At the G0W0 with spin-orbit coupling level, ZrBa4O6 (space group R-3c, No. 167) shows a computed energy gap of 4.99 eV.
According to HSE, PdTiF6 (space group R-3) has a computed energy gap of 4.09 eV.
According to HSE, CdGe2O5 (space group P-1) has a computed energy gap of 3.56 eV.
At the HSE level, CuHo2S (space group Cmcm, No. 63) (remark: 4f levels left out) shows a computed energy gap of 0.00 eV.
According to DD-r2SCANH with spin-orbit coupling, CuNa2P (space group Cmcm, No. 63) has a computed energy gap of 1.40 eV.
At the HSE level, ErYAl2O6 (space group Pmc21) (remark: 4f levels left out) shows a computed energy gap of 7.52 eV.
According to HSE, CaAl2S4 (space group R-3m) has a computed energy gap of 2.69 eV. Experimentally, CaAl2S4 (Fddd) has an optical gap of 4.83 eV (at 13 K, by optical absorption, on a single crystal).
According to HSE, orthorhombic PdS2 has a computed energy gap of 0.86 eV. Experiment gives PdS2 (Pbca) a band gap of 0.7 eV.
At the r²SCAN level, SnZrSm (space group P4/nmm, No. 129) (remark: 4f levels left out) shows a computed energy gap of 0.00 eV.
At the HSE level, Sn2Ba3 (space group P4_32_12, No. 96) shows a computed energy gap of 0.77 eV.
At the HSE level, Bi2O2Se (space group I4/mmm, No. 139) shows a computed energy gap of 1.13 eV.
According to HSE06+D3, CuHgInTe3 (space group Cc) has a computed energy gap of 0.74 eV.
According to HSE, Sr3CaO4 (space group Cmmm) has a computed energy gap of 4.80 eV.
According to HSE, Mn2SrP2 (space group I4/mmm, No. 139) has a computed energy gap of 1.08 eV.
At the HSE level, K3GaF6 (space group Fm-3m) shows a computed energy gap of 8.41 eV.
According to DD-RSH-CAM, Al2MgSiN4 (space group I-42m, No. 121) has a computed energy gap of 5.50 eV.
According to an optimally tuned hybrid with spin-orbit coupling, Al6Sr5O14 (space group Cmc2_1, No. 36) has a computed energy gap of 7.17 eV.
At the r2SCANh level, CdMg2S3 (space group P-3m1, No. 164) shows a computed energy gap of 2.90 eV.
At the HSE level, InSb2Se3 (space group C2/m, No. 12) shows a computed energy gap of 0.47 eV.
At the HSE level, Ti2Sc2O7 (space group Fd-3m, No. 227) shows a computed energy gap of 3.97 eV.
At the DD-RSH-CAM with spin-orbit coupling level, GaZn2AgSe4 (space group I-42m, No. 121) shows a computed energy gap of 2.27 eV.
According to HSE, AuAg3O2 (space group R-3m, No. 166) has a computed energy gap of 1.57 eV.
According to HSE, AuY5Te4 (space group I4/m, No. 87) has a computed energy gap of 0.00 eV.
According to G0W0 with spin-orbit coupling, SnZnSbP (space group Cc, No. 9) has a computed energy gap of 0.83 eV.
At the HSE level, Cu4BaS4 (space group P-3m1, No. 164) shows a computed energy gap of 0.00 eV.
At the HSE level, CuAlTeS (space group Cc) shows a computed energy gap of 2.51 eV.
At the HSE level, IrP3O9 (space group P-1) shows a computed energy gap of 4.29 eV.
According to HSE, MgAg2GeSe4 (space group I-4, No. 82) has a computed energy gap of 1.58 eV.
According to r2SCAN+rVV10, YSb3Se6 (space group P2_1/m, No. 11) has a computed energy gap of 0.97 eV.
At the r²SCAN level, Co19Y5P12 (space group P-62m, No. 189) shows a computed energy gap of 0.00 eV.
At the HSE level, ordered Mg0.25Zn0.75O (space group Pm-3m, No. 221) shows a computed energy gap of 3.09 eV. Measurements on Mg0.25Zn0.75O (alloy, wurtzite, P63mc) find a band gap of 3.8 eV (film, 300 K, optical absorption).
At the HSE level, PbLa2Te4 (space group C2/m) shows a computed energy gap of 1.58 eV.